[AM05] CoSi2 (cobalt silicide) [I4/mcm, #140]: V/N = 11.8 A^3/atom; vs expt.: CoSi2 (Fm-3m): volume = 12.87 Å³/atom (diffraction)
[GGA-PBEsol] SbNO [Cc, #9]: lowest ω_opt(Γ) (< 0 if imaginary) = 128.8 1/cm
[HSE06 hybrid DFT] KTlGeCl6 [F-43m, #216], keeping the CsKGeCl6 lattice: theoretical direct band gap = 3.606 eV
[MACE-MPA-0 (machine-learned potential)] V-Ag compound VAg [Pmma, #51] (remark: without LO-TO splitting): highest-frequency Γ mode without LO–TO splitting = 178 1/cm
[HSE06 hybrid DFT] Fe-Pb-Sn compound Fe3PbSn2 [P6/mmm, #191] (remark: not the ground state; doubtful; without LO-TO splitting): highest-frequency Γ mode without LO–TO splitting = 243 1/cm
[PET-OMat-S (machine-learned potential)] ordered Ta0.5Nb0.5P [Pmm2, #25], ε_biax = -1.5% in the (010) plane (remark: without LO-TO splitting): highest-frequency Γ mode without LO–TO splitting = 395 1/cm
[r²SCAN+rVV10] HAlO2 [Cmc21]: V/N = 7.9 A^3/atom; vs expt.: volume = 8.16 Å³/atom (diffraction)
[PET-OMAD-S (machine-learned potential)] Ni3In2Se2 shandite, ε_biax = -1.5% in the (11-20) plane: V/N = 16.3 A^3/atom